Calculated properties

Calculations on orthorhombic Pt2Pd3NiSi3 (space group Amm2, No. 38) with GGA-PBE yield a D_calc of 11.14 g/cm³, an avg. NN distance rNN of 2.418 Å, a unit-cell parameter a of 3.613 Å, a lattice constant b of 11.14 Å, a lattice parameter c of 6.310 Å and an avg. distance from Pd to its 4 NNs of 2.579 Å. Calculations on Ge substituting for In (next to 1 Bi and 3 Sb) in In3SbBi2 (space group P3m1) (16.7% Ge) with revPBE yield a density of states within about 0.4 eV of the Fermi energy of 0.199 states/eV per atom. With GGA-PBEsol, we obtain for a sheet of WMoSe3Te an avg. NN distance rNN of 2.549 Å, a vertical height h between the lowest and highest atoms of 3.546 Å, a unit-cell parameter a of 3.330 Å, a lattice constant b of 5.748 Å and an avg. distance from Se to its 3 NNs of 2.525 Å. Calculations on a two-dimensional (2D) nanosheet of 3R-molybdenum(IV) telluride (1 ML) with PW91 yield an electron affinity of 3.83 eV. Experimentally, MoTe2 (P63/mmc) has an electron affinity of 4.14 eV (film, 5.6 nm, UPS valence edge combined with the Tauc gap). With r²SCAN, we obtain for the (010) surface plane of monoclinic AlBNAs (space group Cm, No. 8) (3.9 Å thick film) (remark: doubtful: it includes the strain energy of another functional's geometry) a surface energy γ of 1.62 J/m². Calculations on a neutral In-on-Ga antisite in ScInGaAlO6 (space group R3) (40-atom cell) with HSE03 yield a computed largest eigenvalue gap in the neighborhood of the Fermi level of 4.463 eV and a computed occupied-unoccupied gap of 4.463 eV. With PBE+D3, we obtain for a thin film exposing the (10-10) face of gallium mononitride (t ≈ 14 Å, outermost Ga atoms replaced with B) a VBM depth below vacuum of 5.89 eV. With WC, we obtain for the (11-20) surface plane of trigonal Al2InAsSb2 (space group P3m1, No. 156) (4.4 Å thick film) a computed band-gap energy of 1.47 eV. With GGA-PBE, we obtain for orthorhombic Ni5CuCoPt (space group I212121, No. 24) a D_calc of 10.84 g/cm³, an avg. NN distance rNN of 2.494 Å, a unit-cell parameter a of 5.110 Å, a lattice constant b of 5.110 Å, a lattice parameter c of 14.34 Å and an avg. distance from Ni to its 12 NNs of 2.548 Å. Calculations on the (111) surface of antifluorite Li2S (space group Fm-3m) (16.4 Å film) with GGA-PBEsol yield a VBM depth below vacuum of 4.58 eV. With GGA-PBE, we obtain for Pt2Ge (space group P31m) a unit-cell parameter a of 6.805 Å and a lattice parameter c of 3.557 Å. Calculations on antimony on the selenium site (site 1 of 3) in trigonal Nb2Se3Te (space group P3m1, No. 156) (doped with 16.7% antimony and biaxially strained by +1% in the (0001) plane) with DFT-LDA yield a density of states within about 0.4 eV of the Fermi energy of 0.776 states/eV per atom. Calculations on lithium on the gold site in cubic AuIrMo6 (space group Pm-3, No. 200) (substitution level 1/4) with GGA-PBE yield a unit-cell parameter a of 5.003 Å, an avg. dopant–NN distance (12 neighbors) of 2.739 Å and a change in average atomic volume of -1.264 %. With r²SCAN, we obtain for neutral antisite yttrium on the cobalt sublattice in tetragonal Co4ScYB4 (space group P4/mmm, No. 123) (supercell of 40 atoms) a density of states within about 0.4 eV of the Fermi energy of 0.454 states/eV per atom. Calculations on a neutral C interstitial in Si3CGe2 (space group P3m1) (24-atom cell) with GGA-PBEsol yield a density of states within about 0.4 eV of the Fermi energy of 0.227 states/eV per atom. With revPBE+D3(BJ), we obtain for orthorhombic Ag4Li4S3O (space group Imm2, No. 44) an average electron effective mass of 0.40 m_e. With MACE-MPA-0 (machine-learned potential), we obtain for the (110) surface of HfTiSi4 (space group F222) (6.3 Å film) a surface energy γ of 1.98 J/m². Calculations on the (111) surface plane of cubic Al3Ir (space group Pm-3m, No. 221) (11.1 Å thick film) with MACE-MPA-0 (machine-learned potential) yield a surface energy γ of 0.88 J/m². Calculations on the (110) surface plane of orthorhombic AlPtCo2 (space group Pmmm, No. 47) (8.5 Å thick film) with GGA-PBE yield a net magnetization of 0.75 μB per atom. Calculations on antimony on the silicon site in gamma-dinickel orthosilicate (substitution level 1/4) with PBEsol+U (remark: doubtful: the moment doesn't fit the electron count, so bands are partly filled on this k-mesh) yield a net μ_spin per cell of 15.12 μB and a largest atomic spin magnetic moment of 1.733 μB. With DFT-LDA, we obtain for neutral antisite nickel on the copper sublattice in rhombohedral Sn2CuAgNi4 (space group R-3m, No. 166) (supercell of 32 atoms) a density of states within about 0.4 eV of the Fermi energy of 0.556 states/eV per atom. With PBEsol+SOC, we obtain for thallium on the cesium site in elpasolite caesium lithium yttrium chloride (substitution level 1/8) (remark: doubtful: it includes the strain energy of another functional's geometry) an energy of substitution of 2.71 eV. Calculations on Sb8Te3Se2S7 (space group Pm) with PBEsol+D3 (remark: doubtful: it includes the strain energy of another functional's geometry) yield a formation energy of -0.26 eV/atom. Calculations on orthorhombic SnTi2O6 (space group C222, No. 21) with GGA-PBE yield a computed band-gap energy of 3.42 eV. Calculations on monoclinic Bi2Sb2S3Te2Se (space group Cm, No. 8) with PBE+D3(BJ) yield an atomic volume of 27.0 Å³ per atom. Calculations on Mg2AgCuAs2 (space group P-4m2) with vdW-DF2 (remark: doubtful: it includes the strain energy of another functional's geometry) yield a formation energy of -0.19 eV/atom. With HSE, we obtain for orthorhombic Ge2N2O (space group Cmc21, No. 36) a computed lowest direct band-gap energy E_dir of 4.221 eV. With GGA-PBEsol, we obtain for aluminum on the nickel site (next to 4 Ni and 8 Zn) in orthorhombic Zn6AuNi5 (space group Pmmm, No. 47) (substitution level 1/10) a unit-cell parameter a of 3.503 Å, a lattice constant b of 5.325 Å, a lattice parameter c of 7.945 Å, an avg. dopant–NN distance (12 neighbors) of 2.599 Å and a change in average atomic volume of 1.954 %. With PET-MAD-S 1.6+D3(BJ) (machine-learned potential), we obtain for monoclinic Bi2Sb2Se3S3 (space group Cm, No. 8) a formation energy of -0.40 eV/atom. With r²SCAN, we obtain for the (11-20) surface of ThPd2H2 (space group P6/mmm) (9.2 Å film) a z_max − z_min of the slab's atomic positions of 7.322 Å and a closest atom–atom distance of 1.809 Å. Calculations on monoclinic In8SeS5 (space group P2/m, No. 10) with DFT-LDA yield a formation energy of -0.49 eV/atom. With SCAN, we obtain for Bi substituting for Ti in Ruddlesden-Popper Sr2TiO4 (space group I4/mmm) (1 in 5) a net μ_spin per cell of 1 μB and a largest atomic spin magnetic moment of 0.230 μB.